When unstrained YFe5 (P6/mmm) is measured, the volume is 13.90 Å³/atom (diffraction). According to DFT-PBEsol, YFe5 (space group P6/mmm) (-2% biaxial strain in the (0001) plane) has a mean atomic volume of 13 Å^3/atom. In the lab, unstrained PbHfO3 (perovskite, Pbam) shows a band gap of 3.4 eV (optical measurement). At the HSE06@PBE level, PbHfO3 (space group Pbam) (-0.5% uniaxial strain along [010]) shows a theoretical direct band gap of 3.773 eV.